{"formula": "Ga₂SbSe₄", "sg": "I4/m", "xc": "DFT-LDA", "computed band gap Eg [eV]": 0.00}
{"formula": "rhombohedral InSe", "case": "under uniaxial strain of -2.4% in the [112̄0] direction, other dimensions fixed", "xc": "r2SCANh", "computed minimum direct band gap [eV]": 1.442, "measured": "unstrained InSe (rhombohedral, R3m): smallest direct gap 1.35 eV"}
{"formula": "CaSO₄", "sg": "I4₁/amd", "xc": "PET-OMAD-S (machine-learned potential)", "remark": "without LO-TO splitting", "highest phonon wavenumber at q = 0 (without LO–TO splitting) [cm⁻¹]": 1118, "measured": "CaSO4 (Cmcm): highest zone-centre phonon 1160 cm⁻¹ (Raman)"}
{"formula": "Cd₅HgZn₂Te₈", "sg": "P3m1", "xc": "MS0", "remark": "doubtful: it includes the strain energy of another functional's geometry", "formation energy [eV/atom]": -0.40}
{"formula": "Zn₄SbPN₆", "sg": "Cm", "xc": "MACE-MPA-0 (machine-learned potential)", "remark": "without LO-TO splitting", "highest phonon wavenumber at q = 0 (without LO–TO splitting) [cm⁻¹]": 818}
{"formula": "KBaGaO₃", "sg": "C2/m", "xc": "evGW@r2SCAN", "computed band gap Eg [eV]": 5.02}
{"formula": "Ag₂GaBTe₃Se", "sg": "P1", "xc": "r2SCAN meta-GGA", "mean atomic volume [A^3/atom]": 26.0}
{"formula": "Ta₂GaB", "sg": "R3m", "xc": "PET-OMAD-S (machine-learned potential)", "VRH shear modulus G [GPa]": 92.49, "aggregate Young's modulus Y (VRH) [GPa]": 234.9, "elastic constant C11 [GPa]": 276.4, "elastic constant C12 [GPa]": 97.45, "elastic constant C13 [GPa]": 129.8, "elastic constant C33 [GPa]": 265.5}
{"formula": "GaS", "sg": "R3̄m", "case": "uniaxially strained by -3% along [112̄0]", "xc": "DFT-LDA", "mean atomic volume [A^3/atom]": 20.2, "measured": "unstrained GaS (P63/mmc): volume 21.57 Å³/atom (diffraction)"}
{"formula": "IrRuCu₂Al₄", "sg": "Cmm2", "xc": "PET-OMat-S (machine-learned potential)", "VRH shear modulus G [GPa]": 87.80, "aggregate Young's modulus Y (VRH) [GPa]": 224.0, "Hill-averaged Poisson ratio": 0.276, "longitudinal acoustic velocity (polycrystalline average) [km s⁻¹]": 5.919, "transverse sound velocity vt of the polycrystalline aggregate [km s⁻¹]": 3.294, "elastic Debye temperature θD [K]": 458.1}
{"formula": "NaC₂Se₂", "sg": "C2/m", "xc": "r2SCAN meta-GGA", "lowest optical-branch frequency at the BZ center (negative for an imaginary mode) [cm⁻¹]": 43.63, "mean electronic dielectric constant ε∞": 5.313, "n_avg (long-wavelength limit, mean over directions)": 2.305}
{"formula": "LiCuHfBr₆", "sg": "R3", "xc": "PET-OMat-S+D3(BJ) (machine-learned potential)", "lowest optical-branch frequency at the BZ center (negative for an imaginary mode) [cm⁻¹]": 47.30}
{"formula": "ScCu4In", "sg": "F-43m", "case": "+0.8% uniaxial strain along [001]", "xc": "PET-OMat-S (machine-learned potential)", "remark": "without LO-TO splitting", "highest phonon wavenumber at q = 0 (without LO–TO splitting) [cm⁻¹]": 294}
{"formula": "MoPdNi₄", "sg": "F4̄3m", "xc": "MS-PBEl", "formation energy [eV/atom]": -0.05}
{"formula": "Cd₂Mg₃STe₄", "sg": "R3m", "xc": "r2SCAN meta-GGA", "lowest optical-branch frequency at the BZ center (negative for an imaginary mode) [cm⁻¹]": 23.87}
{"formula": "TaW₂C₂", "sg": "Immm", "xc": "r2SCAN meta-GGA", "computed band gap Eg [eV]": 0.00}
{"formula": "MgZn2O3", "sg": "Immm", "xc": "SevenNet-l3i5 (machine-learned potential)", "mean atomic volume [A^3/atom]": 10.0}
{"formula": "CrB-type YCo", "xc": "rev-vdW-DF2", "mean atomic volume [A^3/atom]": 19.5}
{"formula": "Mo2WRh5", "sg": "Amm2", "xc": "DFT (PBEsol)", "formation energy [eV/atom]": -0.24}
{"formula": "CrB-type YSi", "sg": "Cmcm", "case": "-1.6% uniaxial strain along [100]", "xc": "r2SCAN meta-GGA", "a [Å]": 4.218, "b [Å]": 10.59, "c-axis lattice parameter [Å]": 3.859, "ρ [g/cm3]": 4.507, "average nearest-neighbor distance ⟨dNN⟩ [Å]": 2.722, "minimum first-shell distance around Si [Å]": 2.503, "measured": "YSi (Cmcm): a = 4.25 Å (on the paper's own axes); unstrained YSi (Cmcm): density 4.515 g/cm³ (X-ray)"}
{"formula": "Cd₂VO₄", "sg": "C2/m", "xc": "HSE06 hybrid DFT", "mean atomic volume [A^3/atom]": 13.2}
{"formula": "ordered In₀.₇₅Ga₀.₂₅N", "sg": "Pm", "xc": "r2SCAN meta-GGA", "lowest optical-branch frequency at the BZ center (negative for an imaginary mode) [cm⁻¹]": 86.70}
{"formula": "PdNO₂F₆", "sg": "Cmmm", "case": "under 1.5 GPa pressure", "xc": "rVV10", "net magnetic moment μ [μB/atom]": 0.10}
{"formula": "Hf3NbC2N2", "sg": "P-6m2", "xc": "DFT (PBEsol)", "D(E) averaged from about 0.2 eV below to about 0.2 eV above EF [states/eV per atom]": 0.237, "VRH shear modulus G [GPa]": 163.7, "aggregate Young's modulus Y (VRH) [GPa]": 407.7, "elastic constant C11 [GPa]": 515.3, "elastic constant C12 [GPa]": 164.0, "elastic constant C13 [GPa]": 113.7}
{"formula": "Rb₂KTlBr₄", "sg": "P2/m", "xc": "DFT-LDA", "computed minimum direct band gap [eV]": 3.452}
{"formula": "BaPt3", "sg": "R-3m", "case": "-4.5% uniaxial strain along [11-20]", "xc": "BEEF-vdW", "D(E) averaged from about 0.2 eV below to about 0.2 eV above EF [states/eV per atom]": 0.606, "average Fermi velocity [10⁵ m/s]": 5.122, "strain energy per atom [meV/atom]": 29.79, "longitudinal stress in uniaxial tension (+) or compression (−) [GPa]": -8.303}
{"formula": "Sr₂AuP", "sg": "R3̄m", "xc": "r2SCAN meta-GGA", "mean atomic volume [A^3/atom]": 31.5}
{"formula": "K₂MoBr₆", "sg": "R3̄", "xc": "rVV10", "mean atomic volume [A^3/atom]": 30.6}
{"formula": "Y2Sc3In2N7", "sg": "R3m", "case": "-3% biaxial strain in the (0001) plane", "xc": "HSE06 hybrid DFT", "out-of-plane strain normal to (0001) [%]": 1.495}
{"formula": "Ba₂AuCu", "sg": "R3m", "xc": "DFT (PBEsol)", "lowest optical-branch frequency at the BZ center (negative for an imaginary mode) [cm⁻¹]": 48.97}
{"formula": "In₃GaAlSb₅", "sg": "R3m", "xc": "HSE06 hybrid DFT", "mean atomic volume [A^3/atom]": 32.6}
{"formula": "SnPb₂O₆", "sg": "C2/m", "xc": "r2SCAN meta-GGA", "me* [m_e]": 0.20}